Computed values

compound; symmetry; system; functional; remark; calculated band gap [eV]; lab value
Cs₂Cd(SeO₃)₂; R-3m, No. 166; -; HSE06; -; 5.32; -
LiIn₂PS₂; I-4m2, No. 119; start: r²SCAN; GW (G₀W₀@r2SCAN); -; 2.48; -
TmOCl; R-3m, No. 166; -; HSE06; 4f levels left out; 6.02; -
HfSiTe₄; P2₁/m, No. 11; -; HSE06; -; 0.00; -
KSb₃O₄I₂; P1, No. 1; -; G0W0 with spin-orbit coupling; -; 3.38; -
BaSn2SeI4; I4/mcm; -; HSE06; -; 2.18; -
MgF2; I4/m; -; r2SCAN+rVV10; -; 8.09; MgF2 (P42/mnm): band gap = 12.0 eV
Rb3HfBiS2; Imm2; -; HSE06; -; 2.38; -
ZnInAlO₄; R3m, No. 160; -; HSE06; -; 3.65; -
SrAcSn2O6; Imm2; -; PBE; -; 0.00; -
ordered Cs₀.₅Rb₀.₅ReO₄; I-4, No. 82; -; DD-r2SCANH with spin-orbit coupling; -; 8.05; -
BaCu₂GeSe₄; I222, No. 23; -; r²SCAN; -; 0.41; BaCu2GeSe4 (P31): band gap = 1.91 eV (powder, optical)
YIn(BO3)2; R-3; -; HSE06; -; 5.90; -
tin tungstate (SnWO₄); I4₁/a, No. 88; -; HSE06; -; 3.05; SnWO4 (β, P213): optical gap = 2.91 eV (powder, microcubes)
SrBiO₂Br; Cmcm, No. 63; -; r2SCAN+rVV10; -; 3.61; -
Na₂MgSiS₄; Pc, No. 7; -; HSE06; -; 4.46; -